Computed values

[DFT-r2SCAN] Ti3Pd2AuBN2 [P2/m]: volume per atom = 11.9 Å³/atom
[DFT-r2SCAN] W3Co2C [P4132]: volume per atom = 12.5 Å³/atom
[r²SCAN+rVV10] 2H-vanadium(IV) selenide [P63/mmc]: volume per atom = 20.6 Å³/atom
[r²SCAN+rVV10] TaNi5TeSe [Cmmm]: volume per atom = 15.7 Å³/atom
[r²SCAN+rVV10] tellurium pentoxide [P21]: volume per atom = 13.8 Å³/atom [measured: volume = 13.85 Å³/atom (diffraction)]
[r²SCAN+rVV10] CsRu2Sb2 [I4/mmm]: volume per atom = 27.6 Å³/atom
[DFT-r2SCAN] NiRhGe2 [Pmn21]: volume per atom = 14.3 Å³/atom
[r²SCAN+U] Bi2ThO5 [C2/m]: volume per atom = 16.5 Å³/atom
[DFT-r2SCAN] Ir2Mo4N3 [P63/mmc]: volume per atom = 11.6 Å³/atom
[DFT-r2SCAN] Tl4Zr3O12 [P-1]: volume per atom = 13.4 Å³/atom
[r²SCAN+rVV10] Fr3Ga13As10 [Pm-3], spin-paired calculation: volume per atom = 24.4 Å³/atom
[DFT-r2SCAN] rock-salt nickel monoxide: volume per atom = 9.0 Å³/atom [measured: volume = 9.11 Å³/atom (diffraction)]
[DFT-r2SCAN] NiTi17N18 [P4/mmm]: volume per atom = 9.4 Å³/atom
[DFT-r2SCAN] MgTa2O6 [P-31m]: volume per atom = 11.6 Å³/atom [measured: MgTa2O6 (P42/mnm): volume = 11.38 Å³/atom (diffraction)]
[r²SCAN+rVV10] lithium bichromate [C2/m]: volume per atom = 14.0 Å³/atom
[DFT-HSE06] PbIn15O24 [P1]: volume per atom = 13.2 Å³/atom